Computed values

According to DFT-LDA, ZrIr3 (#221) (on the lattice of TaIr3) has a density of electronic states g(E) within roughly 0.2 eV on either side of the Fermi level of 0.626 states/eV per atom and an average band velocity magnitude at E_F of 5.687 10⁵ m/s.
At the SCAN level, CSi7 (P-4m2) shows a density of electronic states g(E) within roughly 0.2 eV on either side of the Fermi level of 0.029 states/eV per atom.
At the r²SCAN level, AlB2-type LuB2 (#191) shows a density of electronic states g(E) within roughly 0.2 eV on either side of the Fermi level of 0.261 states/eV per atom, an average band velocity magnitude at E_F of 7.269 10⁵ m/s, a ħω_p (directional average) of 5.851 eV, a free-carrier plasma energy in the ab plane of 5.930 eV, a ħω_p,c of 5.690 eV and a direction-averaged resistivity scaling figure of merit (ρ_0λ) of 10.89 10⁻¹⁶ Ω m².
According to r²SCAN, PdCuSn2 (#164) has a density of electronic states g(E) within roughly 0.2 eV on either side of the Fermi level of 0.309 states/eV per atom, an average band velocity magnitude at E_F of 10.80 10⁵ m/s, a polycrystalline shear modulus in the Voigt-Reuss-Hill approximation of 35.12 GPa, an isotropic Young's modulus in the Voigt–Reuss–Hill (VRH) scheme of 94.59 GPa, a C11 of 131.7 GPa and a C12 of 95.33 GPa.
At the MS2 level, PdZn (#123) (on the lattice of NiZn) shows a density of electronic states g(E) within roughly 0.2 eV on either side of the Fermi level of 0.177 states/eV per atom and an average band velocity magnitude at E_F of 12.13 10⁵ m/s.
At the GGA-PBE level, NiAgCu2 (I4/mmm) (remark: doubtful) shows a density of electronic states g(E) within roughly 0.2 eV on either side of the Fermi level of 0.432 states/eV per atom.
At the GGA-PBEsol level, SrSi (#63) (on the lattice of CaSi) shows a density of electronic states g(E) within roughly 0.2 eV on either side of the Fermi level of 0.357 states/eV per atom, an average band velocity magnitude at E_F of 3.607 10⁵ m/s, a ħω_p (directional average) of 2.547 eV and a direction-averaged resistivity scaling figure of merit (ρ_0λ) of 31.98 10⁻¹⁶ Ω m².
According to DFT-LDA, TaHfC2 (R-3m) (on the lattice of TaNbC2) has a density of electronic states g(E) within roughly 0.2 eV on either side of the Fermi level of 0.260 states/eV per atom and an average band velocity magnitude at E_F of 7.748 10⁵ m/s.
According to r²SCAN, TiMoN (#156) has a density of electronic states g(E) within roughly 0.2 eV on either side of the Fermi level of 0.415 states/eV per atom and an average band velocity magnitude at E_F of 4.970 10⁵ m/s.
According to r²SCAN, Au2CuIn (#187) has a density of electronic states g(E) within roughly 0.2 eV on either side of the Fermi level of 0.268 states/eV per atom, a ħω_p (directional average) of 6.797 eV, a free-carrier plasma energy in the ab plane of 6.595 eV, a ħω_p,c of 7.185 eV, a direction-averaged resistivity scaling figure of merit (ρ_0λ) of 12.21 10⁻¹⁶ Ω m² and a ρλ figure of merit for basal-plane transport of 12.14 10⁻¹⁶ Ω m².
At the GGA-PBE level, Ti2VCN2 (#156) shows a density of electronic states g(E) within roughly 0.2 eV on either side of the Fermi level of 0.460 states/eV per atom.
According to GGA-PBEsol, CSi3 (#42) has a density of electronic states g(E) within roughly 0.2 eV on either side of the Fermi level of 0.261 states/eV per atom and an average band velocity magnitude at E_F of 6.532 10⁵ m/s.
According to PBE+D3(BJ), rock-salt LaS (Fm-3m) (+1% biaxial strain in the (001) plane) has a density of electronic states g(E) within roughly 0.2 eV on either side of the Fermi level of 0.580 states/eV per atom, an average band velocity magnitude at E_F of 6.820 10⁵ m/s, an energy difference ΔE with respect to the unstrained lattice of 3.238 meV/atom and a mean in-plane normal stress in the tension-positive convention of 2.223 GPa.
At the r²SCAN level, alpha-Ta2C (-2.4% biaxial strain in the (0001) plane) shows a density of electronic states g(E) within roughly 0.2 eV on either side of the Fermi level of 0.215 states/eV per atom, a ħω_p (directional average) of 3.931 eV, a free-carrier plasma energy in the ab plane of 3.860 eV, a ħω_p,c of 4.069 eV, a direction-averaged resistivity scaling figure of merit (ρ_0λ) of 21.26 10⁻¹⁶ Ω m² and a ρλ figure of merit for basal-plane transport of 21.77 10⁻¹⁶ Ω m².
At the WC level, B2 TiOs (Pm-3m) shows a density of electronic states g(E) within roughly 0.2 eV on either side of the Fermi level of 0.195 states/eV per atom and an average band velocity magnitude at E_F of 7.830 10⁵ m/s.
At the optB88-vdW level, Li2CuAs (#194) shows a density of electronic states g(E) within roughly 0.2 eV on either side of the Fermi level of 0.073 states/eV per atom.
At the r²SCAN level, ZrMo (#221) (on the lattice of TiMo) shows a density of electronic states g(E) within roughly 0.2 eV on either side of the Fermi level of 1.265 states/eV per atom, an average band velocity magnitude at E_F of 5.596 10⁵ m/s, a ħω_p (directional average) of 9.847 eV and a direction-averaged resistivity scaling figure of merit (ρ_0λ) of 3.773 10⁻¹⁶ Ω m².
At the GGA-PBEsol level, face-centered cubic Re shows a density of electronic states g(E) within roughly 0.2 eV on either side of the Fermi level of 0.837 states/eV per atom and an average band velocity magnitude at E_F of 7.450 10⁵ m/s.
At the GGA-PBEsol level, Ti2CuAl (#139) shows a density of electronic states g(E) within roughly 0.2 eV on either side of the Fermi level of 1.162 states/eV per atom, an average band velocity magnitude at E_F of 3.224 10⁵ m/s, a C11 of 165.1 GPa, a C12 of 96.58 GPa, a C13 of 117.1 GPa and a C33 of 178.4 GPa.
According to GGA-PBEsol, Heusler HfNi2Al has a density of electronic states g(E) within roughly 0.2 eV on either side of the Fermi level of 0.711 states/eV per atom, an average band velocity magnitude at E_F of 3.928 10⁵ m/s, a polycrystalline shear modulus in the Voigt-Reuss-Hill approximation of 52.71 GPa, an isotropic Young's modulus in the Voigt–Reuss–Hill (VRH) scheme of 143.7 GPa, a C11 of 237.5 GPa and a C12 of 143.1 GPa.
According to GGA-PBEsol, D022 VAl3 (-1.6% uniaxial strain along [110]) (remark: doubtful) has a density of electronic states g(E) within roughly 0.2 eV on either side of the Fermi level of 0.200 states/eV per atom.
At the GGA-PBEsol level, V (#229) (-0.75% biaxial strain in the (110) plane) shows a density of electronic states g(E) within roughly 0.2 eV on either side of the Fermi level of 1.699 states/eV per atom, an average band velocity magnitude at E_F of 4.107 10⁵ m/s, a ħω_p (directional average) of 8.486 eV, a direction-averaged resistivity scaling figure of merit (ρ_0λ) of 3.323 10⁻¹⁶ Ω m², an energy difference ΔE with respect to the unstrained lattice of 0.795 meV/atom and a mean in-plane normal stress in the tension-positive convention of -1.376 GPa. Measurements on unstrained V (Im-3m) find a plasma energy of 5.29 eV (from infrared Drude fit, optical).
According to PW91, Ni3Sn2O2 (R-3m) has a density of electronic states g(E) within roughly 0.2 eV on either side of the Fermi level of 0.417 states/eV per atom.
At the r²SCAN level, PbH2 (P42/mnm) shows a density of electronic states g(E) within roughly 0.2 eV on either side of the Fermi level of 0.136 states/eV per atom.
At the LAK level, Nb3Al (Immm) shows a density of electronic states g(E) within roughly 0.2 eV on either side of the Fermi level of 0.869 states/eV per atom and an average band velocity magnitude at E_F of 3.552 10⁵ m/s.
At the GGA-PBEsol level, CrB-type NiB (at 9 GPa) shows a density of electronic states g(E) within roughly 0.2 eV on either side of the Fermi level of 0.271 states/eV per atom, an average band velocity magnitude at E_F of 4.937 10⁵ m/s, a ħω_p (directional average) of 5.034 eV and a direction-averaged resistivity scaling figure of merit (ρ_0λ) of 10.75 10⁻¹⁶ Ω m².
According to r²SCAN, HfTiN2 (#160) has a density of electronic states g(E) within roughly 0.2 eV on either side of the Fermi level of 0.357 states/eV per atom and an average band velocity magnitude at E_F of 4.955 10⁵ m/s.
According to GGA-PBEsol, 1T-PdTe2 (-4.5% uniaxial strain along [11-20], other dimensions held) has a density of electronic states g(E) within roughly 0.2 eV on either side of the Fermi level of 0.461 states/eV per atom, an average band velocity magnitude at E_F of 7.219 10⁵ m/s, a ħω_p (directional average) of 6.077 eV, an energy difference ΔE with respect to the unstrained lattice of 19.54 meV/atom and an axial stress under uniaxial loading (tensile positive) of -6.106 GPa. As measured, PdTe2 (P-3m1) has a plasma energy of 4.5 eV (roughly, in the basal plane, at a low temperature, from the optical conductivity's spectral weight, on a single crystal).
At the r²SCAN level, Li2F (P-3m1) shows a density of electronic states g(E) within roughly 0.2 eV on either side of the Fermi level of 0.122 states/eV per atom, a ħω_p (directional average) of 4.650 eV, a free-carrier plasma energy in the ab plane of 5.628 eV, a ħω_p,c of 1.227 eV, a direction-averaged resistivity scaling figure of merit (ρ_0λ) of 20.39 10⁻¹⁶ Ω m² and a ρλ figure of merit for basal-plane transport of 13.92 10⁻¹⁶ Ω m².
At the r²SCAN level, TiP-type ZrAs (-1% biaxial strain in the (0001) plane) shows a density of electronic states g(E) within roughly 0.2 eV on either side of the Fermi level of 0.309 states/eV per atom, an energy difference ΔE with respect to the unstrained lattice of 2.403 meV/atom and a mean in-plane normal stress in the tension-positive convention of -1.927 GPa.
At the GGA-PBEsol level, VNb2C (#194) (remark: not the ground state) shows a density of electronic states g(E) within roughly 0.2 eV on either side of the Fermi level of 0.899 states/eV per atom, a spin polarisation in the vicinity of the Fermi level of 4.47 % and a largest local spin magnetic moment μ_spin of 1.168 μB.
At the GGA-PBE level, InI (#194) (on the lattice of LaI) shows a density of electronic states g(E) within roughly 0.2 eV on either side of the Fermi level of 0.110 states/eV per atom.